Simulation summary

HSE06@PBE gives α-zinc diphosphide in P4$_{3}$2$_{1}$2, no. 96 a theoretical band gap E$_{g}$ of 2.2 eV. Experiment gives it a band gap of 2.22 eV (roughly, an indirect gap, at 4.2 K, by optical absorption, on a single crystal).
DFT (PBE) predicts that orthorhombic KRbPd$_{3}$Te$_{4}$ in Fdd2, no. 43 has a theoretical band gap E$_{g}$ of 0.4 eV.